Calculated properties

r2SCAN+rVV10 gives Nb2CsCl7 [#13] a ΔEf of -1.8 eV per atom.
DFT (PBE) predicts that BeIr2YB [#22] has a ΔEf of -0.7 eV per atom.
r2SCAN meta-GGA predicts that NiKPS4 [#140] has a ΔEf of -0.7 eV per atom.
Measurements on MoO3 (MoO3 type, Pnma) find a formation enthalpy of -745.6 kJ/mol (298 K). r2SCAN+rVV10 gives molybdic oxide [#157] a ΔEf of -2.1 eV per atom.
r2SCAN meta-GGA predicts that TlCs2SbI6 [#12] has a ΔEf of -1.0 eV per atom.
r2SCAN meta-GGA predicts that AgSrSb [#194] has a ΔEf of -0.9 eV per atom.
r2SCAN+U+rVV10 predicts that CoTl2I4 [#11] has a ΔEf of -0.5 eV per atom.
DFT (PBE) gives Re3Se4Cl [P-1] a ΔEf of -0.5 eV per atom.
r2SCAN+rVV10 predicts that HfNaRbTe3 [#15] has a ΔEf of -1.1 eV per atom.
DFT (PBE) gives Al2CsI7 [#80] a ΔEf of -0.9 eV per atom.
r2SCAN+rVV10 gives MoV2O8 [#1] a ΔEf of -2.3 eV per atom.
HSE06+D3 gives TlSbO2 [#15] a ΔEf of -1.0 eV per atom.
r2SCAN+rVV10 gives GaZn2NaSe4 [#166] a ΔEf of -0.8 eV per atom.
r2SCAN meta-GGA gives K3Sb3O8 [P-3m1] a ΔEf of -1.5 eV per atom.
r2SCAN+U gives ZnFeSn2O6 [P1] a ΔEf of -1.8 eV per atom.
r2SCAN meta-GGA gives AgMg2LiC6 [#1] a ΔEf of 0.4 eV per atom.
r2SCAN meta-GGA gives BeIr2Si [#123] a ΔEf of -0.6 eV per atom.
r2SCAN meta-GGA predicts that AlAuTi [#194] (no spin) has a ΔEf of -0.5 eV per atom.
r2SCAN meta-GGA predicts that SnCu3Ba4O9 [#223] has a ΔEf of -2.0 eV per atom.
r2SCAN meta-GGA gives TiScGe [#129] a ΔEf of -0.8 eV per atom.
Experiment gives LiBH4 (Pnma) a formation enthalpy of -190.8 kJ/mol (298 K). r2SCAN meta-GGA predicts that LiBH4 [R3m] has a ΔEf of -0.3 eV per atom.
r2SCAN+U predicts that Ni2K3F7 [#139] has a ΔEf of -2.7 eV per atom.
r2SCAN+U gives CaFeO5As [#15] a ΔEf of -2.1 eV per atom.
In experiments on Ti2N (P42/mnm), the formation enthalpy is -397.4 kJ/mol (handbook value quoted as experimental). DFT (PBE) predicts that ε-dititanium nitride [#136] has a ΔEf of -1.3 eV per atom.